tetragonal LaScAl2O6 (space group P4/mmm) by LDA -> lowest q = 0 optical phonon frequency ν_opt (minus sign if imaginary) -250.6 cm⁻¹
cubic LaCoO3 (space group Pm-3m) by r2SCAN -> atomic volume 11 Å³ per atom; vs expt.: volume = 11.15 Å³/atom (diffraction)
Ga2PN (space group P-4m2), at 8 GPa by HSE06+D3(BJ)-ATM -> computed smallest valence-to-conduction band gap at the same k-point 0.362 eV
rhombohedral NiMn2SnO6 (space group R3) by MACE-MPA-0 (machine-learned potential) (remark: not the ground state) -> bulk modulus B_0 175 GPa
hexagonal NiSi (nickel monosilicide) (space group P6_3/mmc) by PBEsol -> heat of formation -0.5 eV per atom; vs expt.: NiSi (Pnma): formation enthalpy = -89.6 kJ/mol (298 K)
tetragonal SnGeO2 (space group P4/nmm) by HSE06@PBE -> computed smallest valence-to-conduction band gap at the same k-point 2.634 eV
orthorhombic TaWSn2S8 (space group Pmm2) by PET-OMat-S (machine-learned potential) (remark: doubtful: it includes the strain energy of another functional's geometry) -> heat of formation -0.4 eV per atom
tetragonal Sr2ZrTiO6 (space group P4/mcc), +3% biaxial (001) strain at constant perpendicular cell length by PET-OMAD-S (machine-learned potential) -> energy difference ΔE with respect to the unstrained lattice 23.62 meV/atom, average in-plane stress (σ_xx + σ_yy)/2 (tensile > 0) 9.277 GPa
orthorhombic TaW2 (space group Fmmm) by PBEsol -> longest Ta–X distance (X = first-shell neighbor) 2.782 Å
TaWMoAs3 (space group P3m1) by PBE -> heat of formation -0.2 eV per atom
rhombohedral GeSb2Te4 (GST-124) (space group R3m) by LDA (VWN) (remark: doubtful: it includes the strain energy of another functional's geometry) -> energy difference ΔE with respect to the R-3m phase -89.97 meV/atom
BaSrZrSnO6 (space group P42/m) by MACE-MPA-0 (machine-learned potential) -> lowest q = 0 optical phonon frequency ν_opt (minus sign if imaginary) -57.94 cm⁻¹
Li4CoCuIn2 (space group R3m) by PBEsol -> magnetic moment per atom 0.0 Bohr magnetons per atom
orthorhombic HfVRe (space group Imma) by PBE -> density of states within about 0.2 eV of the Fermi energy 0.499 states/eV per atom
tetragonal CdZn3Ni8O16 (space group P-4m2) by PBE+U -> maximum spin magnetic moment on a single atom 1.500 μ_B
hexagonal Ag6SbBi (space group P-6m2) by PBE -> theoretical density 9.037 g/cc, mean nearest-neighbor separation 2.830 Å, unit-cell edge length a 4.904 Å, length of lattice vector c 8.628 Å, mean radius of the first coordination shell around the silver site 3.103 Å
trigonal ZnSiSb2 (space group P3m1) by PET-OMAD-S (machine-learned potential) -> bulk modulus B_0 52 GPa
trigonal Ge2Sn (space group P3m1), biaxially strained by -1.5% in the (0001) plane by LDA -> density of states within about 0.4 eV of the Fermi energy 0.161 states/eV per atom
monoclinic Hf3Ti3N4O6 (space group Cm), biaxially strained by -1.2% in the (001) plane by r2SCAN -> atomic volume 12 Å³ per atom
cubic gallium monoarsenide by LDA -> Hill shear modulus 44.43 GPa, Young's modulus E in the Hill approximation 111.5 GPa, elastic stiffness constant C11 117.0 GPa, elastic stiffness constant C12 55.36 GPa, elastic stiffness constant C44 56.77 GPa; vs expt.: shear modulus = 46.6 GPa, Young's modulus = 120 GPa (zincblende), C11 = 119 GPa (zincblende, 300 K, recommended value), C12 = 53.8 GPa (zincblende, 300 K, recommended value), C44 = 59.4 GPa (zincblende, single crystal, pure)
PdTe2 (palladium ditelluride), 2D sheet, +2% in-plane biaxial strain by WC (remark: doubtful) -> CBM effective mass 0.54 m_0
rhombohedral NiAg (space group R-3m), uniaxially strained by +1% along [0001] by PBE (remark: doubtful) -> density of states within about 0.2 eV of the Fermi energy 0.998 states/eV per atom
trigonal GaAl2Sb3 (space group P3m1), +2.4% biaxial (10-10) strain at constant perpendicular cell length by GW (G0W0@PBE) -> computed band gap 0.7 eV
hexagonal Be2TaVGa2 (space group P-6m2) by LDA (remark: doubtful: it includes the strain energy of another functional's geometry) -> heat of formation -0.1 eV per atom
triclinic InAl2Sb3 (space group P1), uniaxially strained by +4.5% along [001] by r2SCAN+D3(BJ)-ATM -> atomic volume 32 Å³ per atom
1T-hafnium(IV) selenide (space group P-3m1), under +4.5% shear between [11-20] and [0001] by optB88-vdW -> lowest q = 0 optical phonon frequency ν_opt (minus sign if imaginary) 87.33 cm⁻¹
Sb2S3 (space group R-3m) by LDA -> elastic stiffness constant C44 44.48 GPa
hexagonal CdBi5 (space group P-62m), under 6 GPa by optB88-vdW -> atomic volume 29 Å³ per atom
tetragonal Ba2TiSnO6 (space group P4/mmm), biaxially strained by +1.6% in the (001) plane by optB88-vdW -> energy difference ΔE with respect to the unstrained lattice 6.245 meV/atom, average in-plane stress (σ_xx + σ_yy)/2 (tensile > 0) 4.672 GPa
trigonal Mn2PBr (space group P3m1) by rev-vdW-DF2 (remark: doubtful) -> density of states within about 0.2 eV of the Fermi energy 0.526 states/eV per atom, near-E_F spin polarization -44.21 %
ZrSSe, 2D sheet, +1.5% in-plane biaxial strain by HSE06@PBE (remark: doubtful) -> EA 4.6 eV
monoclinic TiSnTe4 (space group P2/m) by rev-vdW-DF2 -> heat of formation -0.4 eV per atom